Formula & Symmetry & System & Method & Calculated bandgap energy [eV] & lab value \\
\hline
monoclinic CoPt$_2$NiGe$_4$ & Pm & - & MS2 & 0.00 & - \\
monoclinic ordered NiSi$_{0.25}$Ge$_{0.75}$ & Pm & -0.8% biaxial strain parallel to (100) & PBE & 0.00 & - \\
BaCdAs2O7 & P-1 & +1.5% biaxial strain in the (001) plane & PBEsol & 2.55 & - \\
hexagonal tungsten disulphide & P6$_3$/mmc & shear strain of +3% between the [11-20] and [0001] directions & GFN1-xTB (tight binding) & 1.84 & unstrained WS2 (P63/mmc): band gap = 1.3 eV (approximate) \\
stishovite (silicon dioxide) & - & at p = 2 GPa & GW (G₀W₀@PBE) & 7.99 & SiO2 (P42/mnm) at ambient pressure: optical gap = 8.75 eV (single crystal, 290 K, optical absorption threshold) \\
rhombohedral Sc$_4$Al$_3$N$_7$ & R-3m & R-3m site ordering, fraction of unlike pairs = 14% & r2SCAN & 0.52 & - \\
tetragonal CdSnSe$_2$ & P4mm & - & PBEsol & 0.00 & - \\
Ge3Si11 & R3m & -1% uniaxial strain along [0001] & PBEsol & 0.23 & - \\
rhombohedral LiBiTi$_2$O$_6$ & R3 & - & r2SCANh & 3.76 & - \\
In3GaO6 & R3 & +3.38% shear strain between [0001] and [11-20] & PBE0@PBE & 3.31 & - \\
Ta5NbN6 & R3 & - & PBE & 0.00 & - \\
NaCl-type lanthanum arsenide & - & - & HSE06 & 0.00 & - \\
monoclinic ordered GeS$_{0.5}$Te$_{0.5}$ & Cm & [100] axis strained uniaxially by +1.2% & PBE & 0.60 & - \\
HfNbV2O8 & C2/m & no spin & LDA & 0.00 & - \\
rhombohedral GaAlO$_3$ & R32 & - & HSE06@PBE & 5.85 & GaAlO3 (alloy, R-3c): band gap = 6.45 eV (film, XPS energy-loss onset) \\
trigonal Mo$_4$Cr$_2$CN$_5$ & P3m1 & - & PBEsol & 0.00 & - \\